Calculated properties

| Formula | Space group | System | measured | Method | Remark | Result |
|---|---|---|---|---|---|---|
| CuAu-ordered Ga0.5Al0.5As | - | neutral V_Al center, periodic cell with 32 atoms | - | PBE | - | theoretical largest gap near EF 0.900 eV; theoretical E_LUMO − E_HOMO 0.000 eV |
| Ni9PtMn2 | P4/mmm | - | - | PBE | - | formation enthalpy -0.09 eV per atom |
| InAl3As4 | P-43m | Mg substituting for Al, 1 in 12 | - | PBEsol+D3(BJ) | doubtful: it includes the strain energy of another functional's geometry | energy of substitution 0.74 eV |
| AlGaTeSe | - | sheet | - | PBE | - | theoretical E_gap 1.48 eV |
| PtSe2 | - | neutral Se-on-Pt antisite in a sheet, 36-atom cell | - | PBEsol | - | E_vac − E_VBM 5.37 eV |
| CoMnHf2(110) | P4/mmm | 6.6 Å thick film | - | PBEsol | doubtful | D(E) averaged from about 0.2 eV below to about 0.2 eV above EF 1.550 states/eV per atom |
| GaTi2As3 | P-6m2 | - | - | r2SCAN | - | D(E) averaged from about 0.4 eV below to about 0.4 eV above EF 0.415 states/eV per atom |
| ordered PtGe0.5Si0.5(100) | Pmn21 | 3.7 Å thick film | - | PBE | - | mean NN distance 2.471 Å; height difference between the highest and lowest nuclei in the film 2.999 Å; shortest interatomic distance 2.434 Å |
| ordered Hf0.25Ti0.75O2 | P2 | Nb_Ti center (site 2 of 3), 1/6 substitution | - | r2SCAN | doubtful | energy of substitution 1.68 eV |
| ordered Ca0.5Sr0.5F2(11-20) | R-3m | 4.0 Å thick film | - | PBEsol | - | E_vac − E_VBM 7.14 eV |
| Si3N4 | - | (0001) thin film, thickness of about 7 Å, with substitution of the outermost N by Sb | - | HSE06@PBE | - | theoretical lowest direct bandgap 2.396 eV |
| geikielite (TiMgO3) | R-3 | (0001)-oriented surface, 18.7 Å thick film | bulk TiMgO3 (geikielite, R-3): band gap = 3.7 eV | PBE | - | theoretical E_gap 2.27 eV |
| Ti | P6/mmm | - | Ti (P63/mmc): volume = 17.66 Å³/atom (diffraction) | RPBE | - | cell volume per atom 17.6 Å3/atom |
| Bi3SbS2Se4 | Cm | - | - | PET-OMAD-S (machine-learned potential) | doubtful: it includes the strain energy of another functional's geometry | formation enthalpy -0.35 eV per atom |
| β-Y2Si2O7 | C2/m | (110) surface, 16.1 Å film | - | PBE0@PBE | - | theoretical E_gap 6.74 eV |
| NiPd | R-3m | Zn_Ni center, 1/16 substitution | - | SCAN | doubtful: it includes the strain energy of another functional's geometry | energy of substitution -0.64 eV |
| Pb3Ag | Fm-3m | - | - | LDA | - | D(E) averaged from about 0.4 eV below to about 0.4 eV above EF 0.559 states/eV per atom; Γ-point frequency of the computational cell's topmost phonon branch 78.98 cm⁻¹ |
| InPt2As | Pmn21 | - | - | LDA | - | wavenumber of the lowest-lying optical phonon at the Brillouin zone centre (negative if imaginary) 55.91 cm⁻¹ |
| Al2CuAg(11-20) | R3m | 7.2 Å thick film | - | PBE | - | D(E) averaged from about 0.2 eV below to about 0.2 eV above EF 0.331 states/eV per atom |
| MgZn2-type Li2Ca(10-10) | - | 10.6 Å thick film | - | vdW-DF-cx | - | D(E) averaged from about 0.2 eV below to about 0.2 eV above EF 0.743 states/eV per atom |
| CsCl-type CsH | Pm-3m | (110) surface, 10.9 Å film | CsH (Fm-3m): band gap = 4.4 eV (at zero pressure) | HSEsol | - | theoretical lowest direct bandgap 3.480 eV |
| MoReS2Te2 | Imm2 | (110) surface, 10.2 Å film | - | rev-vdW-DF2 | doubtful: it includes the strain energy of another functional's geometry | surface energy γ 0.68 J/m^2 |
| Cu3Au5 | I4/mmm | neutral Au-on-Cu antisite (next to 8 Au and 4 Cu), 32-atom cell | - | PW91 | - | D(E) averaged from about 0.4 eV below to about 0.4 eV above EF 0.272 states/eV per atom |
| cubic AlF3 | - | neutral V_Al center, periodic cell with 32 atoms | undoped AlF3 (R-3c): band gap = 11.0 eV (approximate value) | LDA | - | theoretical largest gap near EF 6.894 eV; theoretical E_LUMO − E_HOMO 0.124 eV |